How well do first-principles methods describe NaScB2O5 (P21/c)?

### Volume
| source | value | notes |
|---|---|---|
| measured | 11.06 Å³/atom | 293 K, diffraction |
| r2SCAN | 10.95 Å³/atom | calculated |